Task: estimate the r2SCAN result for B2NP [No. 187].
Answer: calculated energy band gap 0.0 eV

Q: What does PBEsol give for MoB2 [No. 194] (+4.5% (11-20) biaxial strain)?
A: The calculated energy band gap is 0.0 eV.
Measurements on unstrained MoB2 (hexagonal, P6/mmm) find a band gap of 0 eV (metallic, no gap).

Task: estimate the HSE06@PBE result for MgCd3Zn2S6 [No. 156] (+1.5% [1-100] uniaxial strain).
Answer: calculated energy band gap 2.2 eV

Task: estimate the LDA result for osbornite (TiN) (under uniaxial strain of +1.6% in the [111] direction, other dimensions fixed).
Answer: calculated energy band gap 0.0 eV
In experiments on unstrained TiN (rock-salt (B1), Fm-3m), the band gap is 0 eV (a metal, no gap).

Q: What does WC give for B1 AlN?
A: The calculated energy band gap is 4.6 eV.
When AlN (hexagonal) is measured, the band gap is 6.2 eV (300 K, direct).

Task: estimate the rSCAN result for AgLiTa2O6 [No. 65] (same cell size and shape as NaLiTa2O6).
Answer: calculated energy band gap 1.9 eV

Q: What does PBEsol give for B20 RuGe (remark: doubtful: the gap is so narrow that the bands may be crossed or inverted)?
A: The calculated energy band gap is 0.1 eV.
As measured, RuGe (P213) has a band gap of 0.15 eV (B20 cubic, ceramic, electrical resistivity).

Task: estimate the r²SCANh result for NaGaO2 [No. 166].
Answer: calculated energy band gap 4.8 eV

Task: estimate the PBE0 result for InS [No. 187].
Answer: calculated energy band gap 2.2 eV
As measured, InS (orthorhombic, Pnnm) has a band gap of 1.9 eV.

Task: estimate the vdW-DF-cx result for LiNb2AgO6 [No. 155] (-1% [0001] uniaxial strain).
Answer: calculated energy band gap 1.4 eV

Q: What does PBEsol give for Sc2GaAlN4 [No. 123]?
A: The calculated energy band gap is 0.3 eV.

Q: What does HSE03 give for Zn4GeSiO8 [No. 82] (under uniaxial strain of +2% in the [110] direction, other dimensions fixed)?
A: The calculated energy band gap is 3.7 eV.